Computed values

| compound | space group | system | functional | remark | result | measured |
|---|---|---|---|---|---|---|
| Hg₃STeSe | P2₁ | - | DFT-LDA | - | formation energy -0.18 eV per atom | - |
| LuFeO3 | R-3c | - | HSE12s | - | largest spin moment on one atom 4.291 μB | LuFeO3 (P63cm): ordered moment = 2.84 μB (for Fe, 6 K, neutron diffraction) |
| tetragonal GaBP<sub>2</sub> | P-4m2 | -0.8% uniaxial strain along [100] | r2SCAN meta-GGA | - | energy relative to the unstrained cell 0.729 meV/atom; uniaxial stress, positive in tension -1.829 GPa | - |
| rhombohedral NiCoGeSi<sub>3</sub> | R3m | -0.8% uniaxial strain along [0001] | revTPSS | - | density of states within about 0.2 eV of the Fermi level 0.204 states/eV per atom | - |
| trigonal NbTaV | P3m1 | - | RPA@r²SCAN | doubtful: it includes the strain energy of another functional's geometry | formation energy 0.06 eV per atom | - |
| tetragonal CoVTi<sub>4</sub> | P4/mmm | - | HSEsol | - | computed band gap 0.00 eV | - |
| orthorhombic MgB<sub>2</sub>C<sub>2</sub> | Pnnm | at 5 GPa | PET-MAD-S 1.6 (machine-learned potential) | - | volume 8.9 Å³ per atom | - |
| tetragonal Pt<sub>2</sub>NbCd | P4/mmm | - | HSE06 hybrid DFT | - | bulk modulus 185 GPa | - |
| tetragonal SbB<sub>3</sub>As<sub>4</sub> | P-4m2 | - | GFN1-xTB (tight binding) | - | computed band gap 0.00 eV | - |
| tetragonal CaB<sub>2</sub>C<sub>2</sub> | I4/mcm | - | r2SCAN meta-GGA | - | mean lattice thermal conductivity at 300 K 35.97 W/(m K); lattice thermal conductivity across the c axis at 300 K 46.12 W/(m K); lattice thermal conductivity along the c axis at 300 K 15.68 W/(m K); mean lattice thermal conductivity at 300 K with a single isotope of each element 39.96 W/(m K) | - |
| Au2Al | I4/mcm | - | HSE06 hybrid DFT | - | computed band gap 0.00 eV | Au2Al (phase not stated): band gap = 0 eV (metallic, no gap) |
| Ga4NP2As | R3m | at 6 GPa | r2SCAN meta-GGA | - | volume 17.5 Å³ per atom | - |